In the lab, unstrained ZnS (F-43m) shows a volume of 19.84 Å³/atom (diffraction). Within Stillinger-Weber (force field), sphalerite (zinc sulphide) (+1% [001] uniaxial strain) is found to have an atomic volume of 19.8 A^3/atom.
Co<sub>3</sub>O<sub>5</sub>Sr<sub>2</sub> (space group Immm) was studied in rigid-ion Morse (force field) (remark: doubtful: the cell is unstable against strain in DFT), where its B<sub>0</sub> equals 101 GPa.
Experiment gives unstrained PbTiO3 (P4mm) a thermal conductivity of 2 W/(m K) (single crystal). Within r2SCAN meta-GGA, tetragonal PbTiO3 (space group P4mm) (+1% biaxial strain in the (110) plane) (remark: doubtful) is found to have an isotropic average of the lattice thermal conductivity tensor at 300 K of 5.212 W/m-K, a lattice contribution to the c-axis thermal conductivity at 300 K of 3.697 W/m-K and an average lattice thermal conductivity of the isotopically pure crystal at 300 K of 5.224 W/m-K.
Within r2SCAN-L, Ce2Ru2Zn (space group Immm) is found to have an enthalpy of formation of -0.39 eV/atom.
AgScSnZn (space group Pmmm) was studied in r2SCAN meta-GGA, where its enthalpy of formation equals -0.34 eV/atom.
AgIn2PSe2 (space group I-4m2) (-1% biaxial strain in the (001) plane) was studied in PET-MAD-S 1.6 (machine-learned potential), where its lowest ω<sub>opt</sub>(Γ) (< 0 if imaginary) equals 29.97 cm^-1.
Within DFT-LDA, LiMg<sub>3</sub>Pt<sub>4</sub>Sc<sub>4</sub> (space group P-1) is found to have a density of electronic states g(E) within roughly 0.4 eV on either side of the Fermi level of 0.613 states/eV per atom.
Al<sub>2</sub>AsGa<sub>4</sub>Sb<sub>5</sub> (space group C222) was studied in r2SCAN meta-GGA, where its ρ<sub>calc</sub> equals 6.193 g/cm³, its mean distance to the closest neighbouring atom equals 2.737 Å, its lattice constant a equals 7.638 Å, its lattice constant b equals 22.90 Å, its unit-cell edge length c equals 3.117 Å and its mean Sb–neighbor distance (6 nearest neighbors) equals 2.935 Å.